{"compound": "Hf3ZrN4", "space_group": "I4/mmm", "system": "+1.2% biaxial strain in the (110) plane", "method": "PET-OMat-S (machine-learned potential)", "energy relative to the unstrained cell [meV/atom]": 4.632, "mean in-plane stress, positive in tension [GPa]": 5.208}
{"compound": "rocksalt OZn", "system": "+1.6% biaxial strain parallel to (001), zero out-of-plane strain", "method": "PBE+D3(BJ)", "hole mass (harmonic mean over directions) [m_e]": 0.774, "energy relative to the unstrained cell [meV/atom]": 5.657, "mean in-plane stress, positive in tension [GPa]": 5.433, "measured": "unstrained OZn (P63mc): hole mass 0.59 m_e (overall value)"}
{"compound": "LaYTi2O6", "space_group": "P4/mmm", "system": "at 9 GPa", "method": "LDA", "density of states within about 0.2 eV of the Fermi level [states/eV per atom]": 0.344}
{"compound": "ordered CdSe0.5Te0.5", "space_group": "P3m1, No. 156", "system": "ε_biax = +1.5% in the (0001) plane", "method": "PBE", "remark": "without LO-TO splitting", "highest zone-center phonon frequency [cm⁻¹]": 162}
{"compound": "Li4O6TaY", "space_group": "C2, No. 5", "method": "PBEsol", "shortest distance from O to its first shell of neighbours [Å]": 1.986, "longest distance from O to its first shell of neighbours [Å]": 2.385}
{"compound": "Ag3LiV8", "space_group": "P4/mmm, No. 123", "method": "PBE", "formation energy [eV per atom]": 0.4}
{"compound": "CaF2-type NiSi2", "system": "ε_biax = -2% in the (111) plane", "method": "PBE", "lowest optical phonon at the zone centre (negative if imaginary) [cm⁻¹]": 291.8}
{"compound": "KNbO3", "space_group": "Pm-3m, No. 221", "method": "LAK", "calculated smallest direct gap [eV]": 2.603}
{"compound": "As2NaO7V", "space_group": "C2, No. 5", "method": "PBE+U", "largest spin moment on one atom [μB]": 1.880}
{"compound": "ordered In0.5Al0.5N", "space_group": "P3m1, No. 156", "system": "+1.5% uniaxial strain parallel to [1-100]", "method": "GW (G0W0 from PBE)", "calculated band gap [eV]": 1.8, "measured": "In0.5Al0.5N (alloy, wurtzite, P63mc): optical gap 2.56 eV (film, sputtered on sapphire, degenerate n-type 10^20-10^21 cm-3, Burstein-Moss shifted)"}
{"compound": "NiS", "space_group": "Fm-3m, No. 225", "method": "PBEsol", "volume [Å³ per atom]": 13, "measured": "NiS (R3m): volume 13.96 Å³/atom (diffraction)"}
{"compound": "AlAs3GaIn", "space_group": "P3m1, No. 156", "method": "PBEsol", "volume [Å³ per atom]": 25}
{"compound": "Ga4In4SSe6Te", "space_group": "Amm2, No. 38", "method": "PBE", "density of states within about 0.4 eV of the Fermi level [states/eV per atom]": 0.053}
{"compound": "S2Se2VW", "space_group": "P3m1, No. 156", "system": "ε_biax = -2% in the (0001) plane", "method": "PBE+D3(BJ)", "volume [Å³ per atom]": 18}
{"compound": "WNbGe2Si2", "space_group": "P4mm", "method": "PBE", "volume [Å³ per atom]": 15}
{"compound": "O4Sc2Zn", "space_group": "R3m, No. 160", "method": "PBE", "hole mass (harmonic mean over directions) [m_e]": 1.033}
{"compound": "CNbSiTi", "space_group": "R3m, No. 160", "method": "SevenNet-l3i5 (machine-learned potential)", "elastic constant C44 [GPa]": 79.31}
{"compound": "NiPd", "space_group": "R-3m, No. 166", "method": "PBEsol", "net magnetic moment [μB per atom]": 0.5}
{"compound": "Zr6NiTe2", "space_group": "P-62m", "method": "LDA", "volume [Å³ per atom]": 20}
{"compound": "Cl4Zr", "space_group": "P2/c, No. 13", "system": "-3% uniaxial strain parallel to [100]", "method": "optB88-vdW", "volume [Å³ per atom]": 26, "measured": "unstrained Cl4Zr (P2/c): volume 27.82 Å³/atom (diffraction)"}
{"compound": "cubic SrSnO3", "space_group": "Pm-3m", "system": "-2% uniaxial strain along [111]", "method": "PBEsol", "energy relative to the unstrained cell [meV/atom]": 3.652, "uniaxial stress, positive in tension [GPa]": -4.386}
{"compound": "O8SiZr3", "space_group": "R-3m, No. 166", "method": "r²SCAN", "remark": "doubtful: it includes the strain energy of another functional's geometry", "formation energy [eV per atom]": -3.2}
{"compound": "Nb4Se3", "space_group": "R-3m, No. 166", "method": "LDA", "density of states within about 0.2 eV of the Fermi level [states/eV per atom]": 0.828}
{"compound": "AlC2GeTa4", "space_group": "P-6m2, No. 187", "method": "LDA", "density of states within about 0.2 eV of the Fermi level [states/eV per atom]": 0.393}
{"compound": "AsNa3S3", "space_group": "R3c, No. 161", "method": "PET-MAD-S 1.6 (machine-learned potential)", "elastic constant C44 [GPa]": 15.24}
{"compound": "ordered ZnS0.5Te0.5", "space_group": "R3m, No. 160", "system": "ε_biax = -0.8% in the (0001) plane", "method": "PBEsol", "lattice constant a [Å]": 4.014, "lattice constant c [Å]": 19.96, "density [g/cm³]": 5.195, "mean distance to the nearest neighbour [Å]": 2.393, "shortest distance from Zn to its first shell of neighbours [Å]": 2.307, "longest distance from Zn to its first shell of neighbours [Å]": 2.622}
{"compound": "A15 Mo3Os", "space_group": "Pm-3n, No. 223", "system": "ε_biax = +1.2% in the (001) plane", "method": "PBEsol", "density of states within about 0.2 eV of the Fermi level [states/eV per atom]": 1.035, "energy relative to the unstrained cell [meV/atom]": 8.087, "mean in-plane stress, positive in tension [GPa]": 6.867}
{"compound": "C2InV", "space_group": "P3m1, No. 156", "system": "P3m1 site ordering, fraction of unlike pairs = 40%", "method": "PBE+SOC", "remark": "doubtful: a label or description may not fit the structure that was computed", "density of states within about 0.4 eV of the Fermi level [states/eV per atom]": 0.347}
{"compound": "InAlS3", "space_group": "R3c", "system": "+2% biaxial strain in the (0001) plane, other dimensions held", "method": "PBEsol", "hole mass (harmonic mean over directions) [m_e]": 0.687}
{"compound": "LiNaO", "space_group": "P4/nmm", "system": "-2.4% biaxial strain in the (001) plane, other dimensions held", "method": "PBEsol", "lowest optical phonon at the zone centre (negative if imaginary) [cm⁻¹]": 203.0, "mean electronic relative permittivity": 2.940}
{"compound": "AlAs4GaIn2", "space_group": "P3m1, No. 156", "method": "HSE06", "calculated band gap [eV]": 0.5}
{"compound": "AlNbO4", "space_group": "I41/a", "method": "PBE", "hole mass (harmonic mean over directions) [m_e]": 1.047, "shear modulus (Hill average) [GPa]": 57.47, "Young's modulus (Hill average) [GPa]": 157.6, "elastic constant C11 [GPa]": 449.1, "elastic constant C12 [GPa]": 164.9}